DFT results

MoAg (space group Cmmm) was studied in DFT (PBEsol), where its volume equals 15.7 Å³/atom.

Sb (space group P63/mmc) was studied in MS2, where its volume equals 28.4 Å³/atom. As measured, Sb (R-3m) has a volume of 30.14 Å³/atom (diffraction).

Ba2HfTaO6 (space group P4/mmm) was studied in MACE-MPA-0 (machine-learned potential), where its volume equals 14.5 Å³/atom.

Within r2SCAN meta-GGA, Co3CdN (space group Pm-3m) is found to have a volume of 11.2 Å³/atom. When it is measured, the volume is 11.34 Å³/atom (diffraction).

Within MACE-MPA-0+D3(BJ) (machine-learned potential), NbS2Cl2 (space group C2/m) (-0.8% uniaxial strain along [100]) is found to have a volume of 21.6 Å³/atom. In experiments on unstrained NbS2Cl2 (C2/m), the volume is 21.75 Å³/atom (diffraction).

Within revPBE, MgCd3Te4 (space group P3m1) is found to have a volume of 37.5 Å³/atom.

Within MACE-MPA-0 (machine-learned potential), Cu6MnO8 (space group R-3m) is found to have a volume of 10.1 Å³/atom.

Within PET-OMat-S (machine-learned potential), Cd3ZnSSe3 (space group Pm) (+1.6% biaxial strain in the (001) plane) is found to have a volume of 27.8 Å³/atom.